DFT results

Calculations on Nb3Mn2Pd [P4/mmm] with hybrid DFT (HSE06) yield an enthalpy of formation of 0.31 eV atom⁻¹. With DFT (PBEsol), we obtain for BaAs2B2O7 [R32, rhombohedral] a static dielectric constant of 11.0. With WC, we obtain for Mg5CdPt4Au2 [I4/mmm, tetragonal] a DOS near EF (about ±0.4 eV) of 0.261 states/eV per atom. Calculations on cubic perovskite BaMoO3 [Pm-3m, cubic] with HSE12s yield a cell volume per atom of 12.8 Å3/atom. Calculations on KRbCa2AsSb [P4mm, tetragonal] with PET-OMAD-S (machine-learned potential) yield a cell volume per atom of 36.1 Å3/atom. With hybrid DFT (HSE06), we obtain for FrRbK2OBr2 [I4mm, tetragonal] (at the lattice parameters of FrRbK2OI2) a computed minimum direct energy gap of 2.141 eV. With DFT (PBEsol), we obtain for Na4BaSb2 [R-3m, rhombohedral] an electron band mass of 0.10 m_e. With DFT (PBEsol), we obtain for barium zinc oxide [P3121, trigonal] (uniaxially strained by -2.4% along [0001]) a min. optical phonon freq. at Γ (imag. as negative) of 72.76 cm^-1, a mean electronic dielectric constant ε∞ of 4.266, a static refractive index n(0) averaged over directions of 2.065 and an optical birefringence (extraordinary minus ordinary) of 0.004. With B3PW91, we obtain for Ca2Ti2SnSiO10 [C2, monoclinic] a computed electronic band gap of 4.60 eV. Calculations on NaBeAs [P63/mmc] with DFT (r2SCAN) yield a mean electronic dielectric constant ε∞ of 7.074 and a static refractive index n(0) averaged over directions of 2.660. Calculations on wurtzite cadmium(II) oxide (Cmc2₁ starting structure) with WC yield a cell volume per atom of 16.1 Å3/atom. In experiments on CdO (Fm-3m), the volume is 12.94 Å³/atom (diffraction). With DFT (LDA), we obtain for Ga2AlPAs2 [Cm, monoclinic] an enthalpy of formation of -0.42 eV atom⁻¹. Calculations on YScIn2N4 [I4/mmm, tetragonal] (at p = 8 GPa) with DSH+SOC yield a computed electronic band gap of 1.24 eV. With DFT (PBEsol), we obtain for CsBiS2 [R3m, rhombohedral] (remark: doubtful) a static dielectric constant of 35.2. Calculations on NiCu4 [I4/m, tetragonal] (+2.4% biaxial strain in (001), no Poisson relaxation) with DFT (LDA) yield a computed electronic band gap of 0.00 eV. In experiments on unstrained Cu0.8Ni0.2 (alloy), the band gap is 0 eV (metallic, no gap). With DFT (r2SCAN), we obtain for Ga5N3As2 [R3m] (at 5 GPa) an a-axis lattice constant of 3.447 Å, a c-axis length of 43.29 Å, a density of 6.044 g/cm^3, a mean nearest-neighbour (NN) spacing of 2.049 Å, a shortest Ga nearest-neighbour distance of 1.914 Å and a maximum distance from Ga to its first-shell neighbors of 2.348 Å.